Crystal; Space group; Case; observed; Theory; Remark; Result
Fe₃PtB₂; Fmm2, no. 42; fixed Fe₃NiB₂ cell; -; GGA-PBEsol; without LO-TO splitting; highest Γ-point phonon frequency 645 cm^-1
Cu₂Ga₄As₂Se₃S; C2, no. 5; -; -; GGA-PBEsol; -; heat of formation -0.42 eV/atom
MgGdPtGe₂; I4̄m2, no. 119; -; -; r²SCAN; -; mean atomic volume 18.9 Å³ per atom
La₂AlSi; Pmc2₁, no. 26; -; -; r²SCAN; -; mean atomic volume 27.6 Å³ per atom
B₅P₂AsBi₂; C2, no. 5; -; -; HSE; -; calculated bandgap energy 1.49 eV
CuCdI₃; C2/m, no. 12; -; -; SevenNet-0+D3(BJ) (machine-learned potential); without LO-TO splitting; highest Γ-point phonon frequency 180 cm^-1
VWAl; I4mm; -; -; GGA-PBEsol; -; "single-crystal elastic constant C13 131.4 GPa; single-crystal elastic constant C33 277.8 GPa; single-crystal elastic constant C44 110.5 GPa; direction-averaged ω_p 3.512 eV; Drude ħω_p (ab-plane component) 3.319 eV; Drude plasma energy ħω_p along the c axis 3.870 eV"
CaAgZn2; R3m; -; -; GGA-PBEsol; -; Θ_D (elastic) 245.0 K
Zr₄N₃; R3̄m, no. 166; -; -; PET-MAD-S 1.6 (machine-learned potential); -; lowest q = 0 optical phonon frequency ν_opt (minus sign if imaginary) 96.37 cm^-1
Eu₂Pd₄AsP₃; Amm2, no. 38; -; -; r²SCAN; -; heat of formation -0.97 eV/atom
Ca₂SbI; R3̄m, no. 166; -; -; LDA; -; direction-averaged hole mass m_h (harmonic mean) 0.434 m_0
HfMo₂VC₄; I4/mmm, no. 139; -; -; GGA-PBEsol; -; "mean density of states in a window of roughly ±0.2 eV centred on E_F 0.516 states/eV per atom; G_Hill 192.3 GPa; modulus of elasticity (Hill average) 480.3 GPa; single-crystal elastic constant C11 666.4 GPa; single-crystal elastic constant C12 136.8 GPa; single-crystal elastic constant C13 140.0 GPa"
KAuSe2; P4/mbm; -3% biaxial strain in the (100) plane, other dimensions held; -; r²SCAN; -; "ΔE vs. the undeformed cell 13.09 meV per atom; ⟨σ_∥⟩ (tension positive) -2.665 GPa"
HfZrSi4C6; Cm; -; -; GGA-PBEsol; -; calculated bandgap energy 0.35 eV
zinc-blende CdS; F-43m; +0.75% uniaxial strain along [111]; unstrained CdS (F-43m): volume = 24.81 Å³/atom (diffraction); GGA-PBEsol; -; mean atomic volume 24.9 Å³ per atom
TaRh2Zn; I4/mmm; -; -; HSE; -; heat of formation -0.79 eV/atom